HSE06 gives InAl2BP4 in R3m (on the lattice of InAl2BAs4) a calculated smallest direct gap of 0.871 eV.

Measurements on TiO2 (rutile, P42/mnm) find a density of 4.23 g/cm³ (natural mineral). PBEsol predicts that TiO2 (titanium dioxide) in C222_1, no. 20 has a density of 1.823 g/cm³, a mean distance to the nearest neighbour of 1.808 Å, a lattice constant a of 5.907 Å, a lattice constant b of 10.23 Å, a lattice constant c of 9.632 Å and a mean distance from the Ti site to its 4 nearest neighbours of 1.808 Å.

RPBE+U gives TiSiO4 (titanium orthosilicate) in Cmmm, no. 65 a lowest optical phonon at the zone centre (negative if imaginary) of 174.1 cm⁻¹.

PBEsol predicts that K4CdAs2 in R-3m (on the lattice of K4ZnAs2) has a calculated band gap of 0.74 eV.

PBE gives InB2N2P in P3m1, no. 156 an energy of formation of 0.10 eV/atom.

MACE-MPA-0 (machine-learned potential) gives rutile GeO2 in P42/mnm (-1% biaxial strain in the (100) plane) an energy relative to the unstrained cell of 2.250 meV/atom and a mean in-plane stress, positive in tension of -3.685 GPa.

r2SCAN predicts that K2ZrWO6 in P4/mmm, no. 123 has a lattice constant a of 4.034 Å, a lattice constant c of 8.187 Å, a density of 5.600 g/cm³, a mean distance to the nearest neighbour of 2.132 Å, a shortest distance from K to its first shell of neighbours of 2.824 Å and a longest distance from K to its first shell of neighbours of 2.924 Å.

r2SCAN gives W2Mo in Cmme, no. 67 (+2.4% biaxial strain in the (001) plane) a density of states within about 0.2 eV of the Fermi level of 0.450 states/eV per atom, an energy relative to the unstrained cell of 28.46 meV/atom and a mean in-plane stress, positive in tension of 11.63 GPa.

PBE gives TaNbAsP in Imm2, no. 44 (+2% uniaxial strain along [100], other dimensions held) (remark: doubtful) a density of states within about 0.2 eV of the Fermi level of 0.153 states/eV per atom.

Experiment gives unstrained SnTe (rock salt, Fm-3m) a zone-centre TO phonon of 3.2 meV, or 25.8 cm⁻¹ (4 K). revPBE predicts that rock-salt tin(II) telluride in Fm-3m, no. 225 (-2% biaxial strain in the (110) plane) (remark: without LO-TO splitting) has a top optical phonon of 31 cm-1.

PBEsol predicts that InGaAs2 in Cm, no. 8 has a lattice constant a of 18.06 Å, a lattice constant b of 4.152 Å, a lattice constant c of 8.338 Å, a density of 5.474 g/cm³, a mean distance to the nearest neighbour of 2.494 Å and a β of the conventional cell of 103.3 °.

PBEsol predicts that a 2D sheet of SnGeHf2O6 (+1% biaxial strain in its plane) has a hole mass (harmonic mean over directions) of 1.280 m_e, an energy relative to the unstrained cell of 1.896 meV/atom and a mean in-plane stress, positive in tension of 1.423 N/m.

PBEsol predicts that Al3NAs2 in I-4m2, no. 119 has a calculated band gap of 0.22 eV.

PET-MAD-S 1.6 (machine-learned potential) predicts that SnGeAs2 in I-42d (remark: doubtful: it relaxed to a cell whose proportions differ from the given one's by over 8%) has an elastic constant C11 of 84.44 GPa, an elastic constant C12 of 61.70 GPa, an elastic constant C13 of 32.12 GPa, an elastic constant C33 of 29.05 GPa and an elastic constant C44 of 12.35 GPa.

PBE gives a 2D sheet of GeSSe an energy of formation of -0.13 eV/atom.

rev-vdW-DF2 predicts that Hf2Sn2PtS10 in P3m1 has an energy of formation of -0.99 eV/atom.

LAK predicts that YPtGa3 in I-4m2, no. 119 has a density of states within about 0.2 eV of the Fermi level of 0.390 states/eV per atom.

PBEsol gives Pt3Co5Si8 in Cm (remark: doubtful: it includes the strain energy of another functional's geometry) an energy of formation of -0.69 eV/atom.

As measured, Sr2CaWO6 (P21/c) has a volume of 13.84 Å³/atom (293 K, diffraction). PET-MAD-S 1.6+D3(BJ) (machine-learned potential) gives cubic double perovskite Sr2CaWO6 a volume of 13.9 Å³/atom.

revPBE predicts that La3BiAl2O9 in P4/mmm, no. 123 (remark: doubtful) has a density of states within about 0.4 eV of the Fermi level of 0.290 states/eV per atom.

r2SCAN predicts that Hf2NbO6 in P-3m1, no. 164 has a lattice constant a of 3.537 Å, a lattice constant c of 8.742 Å, a density of 9.574 g/cm³, a mean distance to the nearest neighbour of 2.168 Å, a shortest distance from O to its first shell of neighbours of 2.163 Å and a longest distance from O to its first shell of neighbours of 2.509 Å.

PBEsol predicts that YSc7N8 in P2/m, no. 10 (-3% biaxial strain in the (001) plane) has a volume of 11.0 Å³/atom.

PET-MAD-S 1.6+D3(BJ) (machine-learned potential) gives SiSSe in P3m1 an energy of formation of -0.54 eV/atom.

PET-MAD-S 1.6 (machine-learned potential) gives PbSnPF in Amm2 (at 1 GPa) (remark: doubtful: it relaxed to a cell whose proportions differ from the given one's by over 8%) a volume of 22.9 Å³/atom.

EAM (force field) gives PdAu in R-3m, no. 166 a lowest optical phonon at the zone centre (negative if imaginary) of 69.95 cm⁻¹.

PBE predicts that InAlPSb in R3m, no. 160 (-1% uniaxial strain along [11-20]) has an energy relative to the unstrained cell of 0.703 meV/atom and a uniaxial stress, positive in tension of -0.799 GPa.

PBE gives YNdO3 in P3m1 (at 2 GPa) a volume of 14.3 Å³/atom.

PBEsol predicts that Ti4PdPt3Sn4 in P-43m, no. 215 has an elastic constant C44 of 68.18 GPa, a Poisson's ratio (Hill average) of 0.324, a longitudinal speed of sound in a polycrystal of 4.819 km/s, a transverse speed of sound in a polycrystal of 2.461 km/s and an elastic Debye temperature of 305.6 K.

SevenNet-l3i5 (machine-learned potential) gives Ge7C in R3, no. 146 a volume of 19.4 Å³/atom.

MACE-MPA-0 (machine-learned potential) gives Li2TaNbO6 in R-3, no. 148 (-3% biaxial strain in the (0001) plane) a volume of 10.6 Å³/atom.

PET-OMAD-S (machine-learned potential) gives β-tridymite silica (-2% biaxial strain in the (11-20) plane) an energy relative to the unstrained cell of 9.333 meV/atom and a mean in-plane stress, positive in tension of -4.313 GPa.

In the lab, unstrained MoP (P-6m2) shows a = 3.223, c = 3.191 Å (diffraction). In the lab, unstrained MoP (hexagonal, P-6m2) shows a density of 7.34 g/cm³ (298 K). PBEsol gives hexagonal molybdenum phosphide (-2.4% biaxial strain in the (0001) plane) a lattice constant a of 3.131 Å, a lattice constant c of 3.226 Å, a density of 7.695 g/cm³, a mean distance to the nearest neighbour of 2.423 Å, a shortest distance from Mo to its first shell of neighbours of 2.423 Å and a longest distance from Mo to its first shell of neighbours of 2.423 Å.